r2SCAN predicts that RbIr2Ge2 (I4/mmm) has a ΔHf of -0.32 eV/atom.
Experiment gives TiP (P63/mmc) a formation enthalpy of -1.47 eV/atom (hexagonal, 298 K). r2SCAN predicts that TiP (P6_3/mmc, hexagonal) has a ΔHf of -1.31 eV/atom.
r2SCAN+U predicts that RbVTeO6 (P3, trigonal) has a ΔHf of -1.80 eV/atom.
r2SCAN+U predicts that LiBa2MoO6 (Fm-3m) has a ΔHf of -2.48 eV/atom.
PBE gives BaMgCu4 (P6/mmm) a ΔHf of -0.05 eV/atom.
PBE gives BaScCu4 (P6/mmm, hexagonal) a ΔHf of -0.14 eV/atom.
r2SCAN predicts that YGaGeO5 (Pbam, orthorhombic) has a ΔHf of -2.62 eV/atom.
r2SCAN gives Cs2RbBiF6 (P2_1/c, monoclinic) a ΔHf of -2.84 eV/atom.
When LiPb (Pm-3m) is measured, the formation enthalpy is -61.2 kJ/mol (β-brass type, 298 K). r2SCAN+rVV10 predicts that beta-LiPb has a ΔHf of -0.31 eV/atom.
When LaN (Fm-3m) is measured, the formation enthalpy is -72 kcal/mol (298 K). r2SCAN gives LaN (Pnma) a ΔHf of -1.52 eV/atom.
Experiment gives LaCoO3 (R-3c) a formation enthalpy of -1232 kJ/mol (powder, 298.15 K, acid solution calorimetry). r2SCAN+U predicts that LaCoO3 (P2_1/m, monoclinic) has a ΔHf of -2.50 eV/atom.
r2SCAN predicts that NpO3 (Pnma) has a ΔHf of -2.96 eV/atom.